Calculated properties

Compound	Space group	Functional	Result	experiment
Y3Fe5O12	Ia-3d	HSE06	lattice parameter a 12.366 angstrom	a = 12.37 Å (garnet)
A15 V3Sn	Pm-3n	OFR2	lattice parameter a 4.919 angstrom	a = 4.94 Å (powder)
BiPS4	Ibca	optB86b-vdW	lattice parameter a 10.998 angstrom; lattice parameter b 10.665 angstrom; c-axis length 19.390 angstrom	a = 10.601, b = 11.112, c = 19.661 Å (diffraction, on the paper's own axes)
rock-salt cesium fluoride	Fm-3m	revTPSS	lattice parameter a 6.064 angstrom	a = 6.01 Å (rock-salt, 298 K)
demicheleite-(Cl) (bismuth sulfochloride)	Pnma	revTPSS	lattice parameter a 7.699 angstrom; lattice parameter b 3.970 angstrom; c-axis length 10.547 angstrom	a = 7.751, b = 3.995, c = 9.992 Å (diffraction, on the paper's own axes)
orthorhombic lanthanum nickel carbide	Amm2	B3LYP	lattice parameter a 4.029 angstrom; lattice parameter b 4.576 angstrom; c-axis length 6.253 angstrom	a = 3.957, b = 4.561, c = 6.199 Å (orthorhombic CeNiC2 type, 300 K, neutron powder diffraction, on the paper's own axes)
monoclinic AsK3Se11Ta2	Cc	PBEsol	lattice parameter a 14.833 angstrom; lattice parameter b 12.961 angstrom; c-axis length 9.773 angstrom; β angle 99.45 °	-
D022 niobium trialuminide	-	r2SCAN+D3	lattice parameter a 3.814 angstrom; c-axis length 8.528 angstrom	a = 3.845, c = 8.601 Å (D0_22)